First-principles data

TiMoAl4 (Amm2, #38), +2% (010) biaxial strain
functional: DFT (PBEsol)
a: 4.031 Å
cell length b: 3.766 Å
c-axis lattice parameter: 12.24 Å
density: 4.500 g/cc
average nearest-neighbor distance ⟨dNN⟩: 2.674 Å
shortest Al–X distance (X in the first shell): 2.649 Å

hcp elemental iron, uniaxial strain ε = +3% along [11-20]
functional: DFT (PBE)
remark: doubtful
mean transverse strain ε_trans: -0.661 %

BN, sheet
functional: PET-OMAD-S (machine-learned potential)
remark: without LO-TO splitting
ω_max(Γ): 1339 1/cm

ordered Zr0.5Ti0.5Se2 (P21/m, #11)
functional: DFT (PBEsol)
V/N: 21.1 Å³ per atom
measured: Zr0.5Ti0.5Se2 (P2/m): volume = 23.13 Å³/atom (diffraction)

Ca2OF2 (Cmmm)
functional: PBE+D3
V/N: 14.8 Å³ per atom

PbBi2SnO6 (R3, #146)
functional: DFT (LDA)
remark: doubtful
me*: 0.82 m_e

ordered InP0.4As0.6 (Imm2, #44)
functional: WC
ΔHf: -0.21 eV/atom

Pt2PdNiSi4 (Pm), +1.5% biaxial strain in the (001) plane
functional: MACE-MPA-0 (machine-learned potential)
V/N: 14.6 Å³ per atom